Benchmark for NbPtSi (Pnma)

### Volume
| source | value | notes |
|---|---|---|
| PET-OMat-S (machine-learned potential) | 15.4 Å³/atom | calculated |
| HSE06 hybrid DFT | 15.04 Å³/atom | calculated |
| HSE12 | 14.98 Å³/atom | calculated |
| MACE-MPA-0 (machine-learned potential) | 15.23 Å³/atom | calculated |
| DFT (PBEsol) | 14.97 Å³/atom | calculated |
| DFT (PBE) | 15.42 Å³/atom | calculated |
| r2SCAN+rVV10+SOC | 15.05 Å³/atom | calculated |
| PET-OMAD-S (machine-learned potential) | 14.97 Å³/atom | calculated |
| DFT-LDA | 14.7 Å³/atom | calculated |
| r2SCAN meta-GGA | 15.19 Å³/atom | calculated |
| measured | 15.00 Å³/atom | diffraction |